compound  space group  system  measured  functional  remark  result
orthorhombic MgSiN2  -  -  highest zone-centre phonon 1026 cm⁻¹ (wurtzite-derived orthorhombic, powder, Raman)  DFT-r2SCAN  without LO-TO splitting  highest Γ-point phonon frequency 968 cm^-1
Na3O  P-3m1  -  -  r2SCAN+rVV10  -  energy width ΔE of the transparent range above the lowest plasmon resonance 0.00 eV; width of the hyperbolic energy window 1.04 eV; chroma 7; lightness index L* 70; a* (redness/greenness) -3; color coordinate b* -7
LaGa2  P6/mmm  -  -  DFT-PBE  -  total magnetic moment per atom 0.00 μB/atom
NaIrS2  R-3m  temperature: 300  -  Boltzmann equation in PET-MAD, on a structure that the potential relaxed and DFT didn't  -  relative coherence contribution to the lattice thermal conductivity at room temperature (BTE, machine-learned potential) 1 %; four-phonon scattering fraction for heat-carrying phonons at room temperature (BTE, MLIP) 11 %; mean free path above which phonons carry half of the heat at room temperature (Boltzmann transport, machine-learned potential) 58.8 nm
LiCuIn2S4  I-4  -  -  PET-OMAD, Reuss's bound at 300 K (on a structure that the potential relaxed and DFT didn't)  -  bulk modulus in the Reuss approximation at room temperature computed with a machine-learned force field 51 GPa
OsRhAl2  Fm-3m  -  -  DFT-r2SCAN  -  average volume per atom 13.3 A^3/atom
Sr2GaGeN  P2_1/m  -  -  r2SCAN+rVV10  -  average volume per atom 23.0 A^3/atom
LiPd4Al3  Im-3m  -  -  r2SCAN, from the optical spectrum  -  intraband plasma energy ħω_p 7.03 eV